Computed values

compound, space group, case, functional, average volume per atom [Å³/atom], experiment
HfMg3Y2, No. 123, -, PET-OMAD-S (machine-learned potential), 24.3, -
SnC3Si6, Cm, -, PBEsol, 15.0, -
Cu2InTa, No. 225, -, PBEsol, 15.0, -
Hg2Mg2Se3Te, No. 156, -, HSE06, 29.6, -
zinc-blende InSb, -, under biaxial strain of +3% in the (001) plane, PET-OMAD-S+D3(BJ) (machine-learned potential), 34.0, unstrained InSb (F-43m): volume = 34.12 Å³/atom (diffraction)
Ag2CuSnS4, Fmm2, -, PBEsol, 21.4, -
TaAu, P4/nmm, -1.2% uniaxial strain along [100], HSE06, 17.5, -
AgGaHf4, No. 97, -, PBEsol, 19.6, -